Calculated properties

| crystal | symmetry | case | theory | result | experiment |
|---|---|---|---|---|---|
| ordered CsMg0.5Cd0.5P | P-4m2 | - | r²SCAN | lattice constant a 4.521 Å; lattice constant c 8.686 Å; density 4.344 g/cm³; mean distance to the nearest neighbour 2.984 Å | - |
| KHg4Bi3 | P4/mmm | - | r²SCAN | lattice constant a 5.739 Å; lattice constant c 7.920 Å; density 9.347 g/cm³; mean distance to the nearest neighbour 3.139 Å; shortest distance from Hg to its first shell of neighbours 3.016 Å; longest distance from Hg to its first shell of neighbours 3.248 Å | - |
| CrAs2 | Pnn2 | at 5 GPa | r²SCAN | lattice constant a 5.357 Å; lattice constant b 6.265 Å; lattice constant c 3.023 Å; density 6.606 g/cm³; mean distance to the nearest neighbour 2.433 Å; shortest distance from As to its first shell of neighbours 2.421 Å | - |
| SrIn2O4 | R-3m | - | r²SCAN+rVV10 | lattice constant a 3.739 Å; lattice constant c 27.43 Å; density 5.719 g/cm³; mean distance to the nearest neighbour 2.118 Å | - |
| Co2Pt2Ni3 | C2/m | +1.6% uniaxial strain along [010] | GGA-PBEsol | lattice constant a 8.054 Å; lattice constant b 3.651 Å; lattice constant c 5.741 Å; density 13.61 g/cm³; mean distance to the nearest neighbour 2.529 Å; shortest distance from Ni to its first shell of neighbours 2.526 Å | - |
| ZrNi2Si2 | I4/mmm | +2% biaxial strain in the (001) plane | r²SCAN | lattice constant a 3.826 Å; lattice constant c 9.450 Å; density 6.358 g/cm³; mean distance to the nearest neighbour 2.395 Å; shortest distance from Zr to its first shell of neighbours 2.945 Å; longest distance from Zr to its first shell of neighbours 3.040 Å | unstrained ZrNi2Si2 (I4/mmm): a = 3.75, c = 9.68 Å (diffraction) |
| RuPtCoAl3 | P4mm | - | GGA-PBEsol | lattice constant a 2.987 Å; lattice constant c 8.680 Å; density 9.347 g/cm³; mean distance to the nearest neighbour 2.524 Å; shortest distance from Co to its first shell of neighbours 2.469 Å; longest distance from Co to its first shell of neighbours 2.987 Å | - |
| CdI2-type vanadium ditelluride | - | - | rev-vdW-DF2 | lattice constant a 3.617 Å; lattice constant c 6.550 Å; density 6.851 g/cm³; mean distance to the nearest neighbour 2.694 Å; shortest distance from Te to its first shell of neighbours 2.694 Å; longest distance from Te to its first shell of neighbours 2.694 Å | a = 3.689, c = 6.405 Å (CdI2 type) |
| MnCoB2 | Pmc21 | at 8 GPa | GGA-PBEsol | lattice constant a 2.975 Å; lattice constant b 3.924 Å; lattice constant c 5.222 Å; density 7.380 g/cm³; mean distance to the nearest neighbour 1.942 Å; shortest distance from Co to its first shell of neighbours 2.070 Å | - |
| BaSrTiS4 | P2_1/m | - | HSE | lattice constant a 6.873 Å; lattice constant b 6.786 Å; lattice constant c 8.641 Å; density 3.480 g/cm³; mean distance to the nearest neighbour 2.480 Å; β of the conventional cell 108.2 ° | - |
| ruthenium tetroxide | C2/c | at 3 GPa | HSE06+D3 | lattice constant a 8.924 Å; lattice constant b 4.242 Å; lattice constant c 8.149 Å; density 3.980 g/cm³; mean distance to the nearest neighbour 1.668 Å; shortest distance from Ru to its first shell of neighbours 1.667 Å | RuO4 (monoclinic, C2/c) at ambient pressure: density 3.29 g/cm³ (relative density) |
| silica | P2_1/c | - | GGA-PBEsol | lattice constant a 8.867 Å; lattice constant b 7.949 Å; lattice constant c 8.866 Å; density 2.555 g/cm³; mean distance to the nearest neighbour 1.615 Å; β of the conventional cell 90.24 ° | SiO2 (α-tridymite): density 2.27 g/cm³ (298 K) |